First-principles data

Compound; Symmetry; System; Functional; Remark; Result; lab value
rutile VO2; -; at 4.5 GPa; PBEsol+DMFT; -; "largest screened d-shell local moment in the paramagnetic phase 0.623 μB; maximum equal-time d-shell moment 1.571 μB; quasiparticle mass enhancement 1.962"; -
CaRuO4; I41/a; -; r2SCAN0; -; "calculated lowest direct band-gap energy E_dir 3.410 eV; maximum local spin moment 1.190 μB"; -
HfAgGa2; P4/mmm; -; PBEsol; without LO-TO splitting; top zone-centre optical mode 201 cm⁻¹; -
Cd5MgS4Te2; P3m1; -; MS0; -; calculated bandgap energy 0.40 eV; -
LaAuSO2; P2_1; -3.6% (001) biaxial strain; r²SCAN; -; mean atomic volume 19.4 Å³/atom; -
ferroelectric LiTaO3; R3c; -0.8% biaxial strain in the (10-10) plane; r²SCAN; -; calculated bandgap energy 4.37 eV; unstrained LiTaO3 (R3c): band gap = 4.8 eV (powder, UV-vis diffuse reflectance)
Ba3WO6; C2/m; -; r²SCAN; -; formation energy from the elements -2.91 eV per atom; -
CsMgZn3P3; Pmm2; -; HSE06; -; formation energy from the elements -0.49 eV per atom; -
Cu2AuSn2; P3m1; at 3 GPa; revTPSS; -; calculated bandgap energy 0.00 eV; -
Lu3SnC; Pm-3m; -; PBEsol+SOC; -; density of states within about 0.2 eV of the Fermi energy 0.407 states/eV per atom; -
W8NbMo; P-1; -1.5% (001) biaxial strain; HSE12s+SOC; -; mean atomic volume 15.7 Å³/atom; -
Ca3Y2ScPt6; C2; -; r²SCAN; -; mean atomic volume 21.7 Å³/atom; -